DFT results

1. Na2MnZrSe4 (I-4): r²SCAN formation energy -1.27 eV per atom
2. YFe2Co3 (No. 160): r²SCAN formation energy -0.02 eV per atom
3. AcMnC (No. 129): r²SCAN formation energy -0.04 eV per atom
4. SrFe2O4 (P6322): r2SCAN+U density 4.10 g/cm³
5. GdPS (Pnma): r²SCAN volume 20.2 Å³ per atom
6. CaPt3Ge2 (No. 191): r²SCAN formation energy -0.69 eV per atom
7. Cs8Co2S5Br3 (No. 8): r2SCAN+rVV10 formation energy -1.33 eV per atom
8. Pd2ZrS4 (I41/a): r²SCAN formation energy -1.00 eV per atom
9. monoclinic rubidium tantalate: r²SCAN volume 16.7 Å³ per atom; vs observed: volume 16.53 Å³/atom (diffraction)
10. Tl2CdBr4 (No. 4): HSE calculated band gap 3.84 eV
11. Hf5Ga4Pb (No. 63): r²SCAN volume 19.5 Å³ per atom
12. Cs2SrMgBi2 (No. 11): r2SCAN+rVV10 density 5.09 g/cm³, energy above competing phases 25 meV/atom, cohesive energy 2.49 eV/atom
13. lithium stannate (No. 12): GGA-PBE density 4.84 g/cm³, energy above competing phases -60 meV/atom, cohesive energy 4.49 eV/atom; vs observed: Li2SnO3 (β, C2/c): density 4.98 g/cm³ (single crystal, X-ray density, X-ray diffraction)
14. PbCd2F6 (Immm): PBE0 formation energy -2.34 eV per atom
15. BaAg2GeS4 (No. 121): HSE volume 24.0 Å³ per atom; vs observed: volume 23.36 Å³/atom (diffraction)
16. Li4CoRuO6 (No. 5): r²SCAN volume 8.4 Å³ per atom
17. LiLa2RhO6 (No. 14): r²SCAN largest atomic moment 0.90 μB, magnetisation 0.19 T, size of the spin polarisation at Fermi level 100 %, lead of parallel spins over the best other order 7 meV per magnetic atom
18. Pb(BF4)2 (C2/m): HSE calculated least direct gap 7.90 eV, density 4.68 g/cm³, energy above competing phases -69 meV/atom
19. PoTe2 (No. 164): vdW-DF-cx exfoliation energy 27.0 meV/Å²
20. ZnInAlTe4 (No. 82): HSEsol magnetic moment 0.00 μB per atom
21. Na2NiPdF6 (No. 7): r2SCAN+U calculated band gap 2.10 eV
22. NaGdHgO3 (P21/m): r²SCAN formation energy -2.13 eV per atom
23. TlAuS2 (No. 127): TASK calculated excess of the least direct gap over the band gap in TASK 0.74 eV
24. NaTi2VO6 (C2/m): r2SCAN+U density 3.87 g/cm³, energy above competing phases 12 meV/atom